{"formula": "orthorhombic NiGe", "case": "under uniaxial strain of +2% in the [001] direction", "xc": "r²SCAN+rVV10", "volume per atom [A^3/atom]": 13.2, "experiment": "unstrained NiGe (Pnma): volume = 13.40 Å³/atom (diffraction)"}
{"formula": "GeHfO3", "sg": "R3m", "xc": "M05", "calculated electronic band gap [eV]": 5.82}
{"formula": "trigonal HfPd2O6", "sg": "P-31m", "xc": "DFT-PBEsol", "lowest zone-center optical phonon frequency (negative if imaginary) [cm-1]": 159.6}
{"formula": "tetragonal InGaAsP", "sg": "P-4m2", "case": "under uniaxial strain of +0.75% in the [001] direction", "xc": "HISS", "volume per atom [A^3/atom]": 23.8}